GGA-PBEsol run on AgPt₃ (Pmmm, orthorhombic) finished: average DOS within approximately ±0.2 eV of the Fermi level = 1.295 states/eV per atom, mean Fermi speed = 2.978 10⁵ m/s, Hill shear modulus = 60.43 GPa, E_VRH = 167.1 GPa, ν_VRH = 0.382, longitudinal sound velocity vl (polycrystalline) = 4.108 km s⁻¹
r²SCAN+SOC run on In₅N₄P (R3m, rhombohedral), at 10 GPa finished: average DOS within approximately ±0.2 eV of the Fermi level = 0.060 states/eV per atom
GGA-PBEsol run on F₅PdRb₂ (P4/mmm, tetragonal), at 5 GPa finished: average DOS within approximately ±0.2 eV of the Fermi level = 0.063 states/eV per atom
GGA-PBEsol run on AgPdPtSb (F-43m, cubic) finished: theoretical band-gap energy = 0.0 eV
GGA-PBEsol run on AgCu₂Ir (P2/m, monoclinic) finished: V/N = 13 Å³/atom
GGA-PBEsol run on CdGa₆W₃Zn₂ (Fmmm, orthorhombic) finished: Debye temperature ΘD from the average sound velocity = 388.4 K
GGA-PBEsol run on ordered Mg₀.₅Hg₀.₅S (R-3m, rhombohedral), at 4 GPa finished: lowest optical-branch frequency at the BZ center (negative for an imaginary mode) = 76.40 1/cm
r²SCAN run on AgCuSn (Pmc2₁, orthorhombic) finished: V/N = 19 Å³/atom
PET-MAD-S 1.6 (machine-learned potential) run on CdBe4S2Se3 (Imm2) (remark: without LO-TO splitting) finished: highest optical phonon frequency at Γ = 596 1/cm
MACE-MPA-0 (machine-learned potential) run on GaIr₂Ta (I4/mmm, tetragonal) (remark: without LO-TO splitting) finished: highest optical phonon frequency at Γ = 194 1/cm
MACE-MPA-0 (machine-learned potential) run on C₃Ge₄Pb (P3m1, trigonal), on the lattice of Ge4SnC3 finished: lowest optical-branch frequency at the BZ center (negative for an imaginary mode) = 36.01 1/cm
GGA-PBEsol run on BIn₃N₇Sc₃ (R3m, rhombohedral) finished: lowest optical-branch frequency at the BZ center (negative for an imaginary mode) = -606.9 1/cm
GGA-PBEsol run on cubic cadmium(II) selenide (F-43m, cubic) finished: V/N = 28 Å³/atom; vs observed: CdSe (P63mc): volume 28.05 Å³/atom (diffraction)
SevenNet-0 (machine-learned potential) run on Br₂CaF₂Sr (P-1, triclinic) (remark: without LO-TO splitting) finished: highest optical phonon frequency at Γ = 381 1/cm
GGA-PBEsol run on AlHf₅ (Cmmm, orthorhombic) finished: theoretical band-gap energy = 0.0 eV
GGA-PBEsol run on AlGa₃InN₅ (Imm2, orthorhombic) finished: theoretical direct band gap = 1.228 eV
DFT-LDA run on Au₂PdSn₄ (R-3m, rhombohedral) finished: average DOS within approximately ±0.2 eV of the Fermi level = 0.429 states/eV per atom
r²SCAN run on AlMoNiTi (F-43m, cubic) finished: average DOS within approximately ±0.2 eV of the Fermi level = 1.192 states/eV per atom, mean Fermi speed = 2.272 10⁵ m/s
GGA-PBEsol run on L12 GeNi₃, -1.5% biaxial strain in the (111) plane (remark: doubtful: the average over energy may be far from the value at the Fermi level itself, and can even change the other way) finished: average DOS within approximately ±0.2 eV of the Fermi level = 0.572 states/eV per atom
PBEsol+DMFT run on ScPtCo2 (P4/mmm), at 10 GPa finished: largest long-lived d-shell local moment in the paramagnetic state = 0.851 Bohr magnetons, highest instantaneous on-site magnetic moment of the d electrons = 1.595 Bohr magnetons, m*/m_band = 2.395
optB86b-vdW run on H-phase AlNTi₂, +0.5% biaxial strain in the (0001) plane finished: theoretical band-gap energy = 0.0 eV; vs observed: unstrained AlNTi2 (MAX phase, P63/mmc): band gap 0 eV (a metal, no gap)
HSE run on CuGaMg (P-62m, hexagonal) finished: theoretical band-gap energy = 0.0 eV
SevenNet-l3i5 (machine-learned potential) run on AgC₂Cs (P4/mmm, tetragonal) finished: V/N = 31 Å³/atom
SCAN run on Ga₂Se₂Te (R-3m, rhombohedral), +1% biaxial strain in the (0001) plane finished: average DOS within approximately ±0.2 eV of the Fermi level = 0.279 states/eV per atom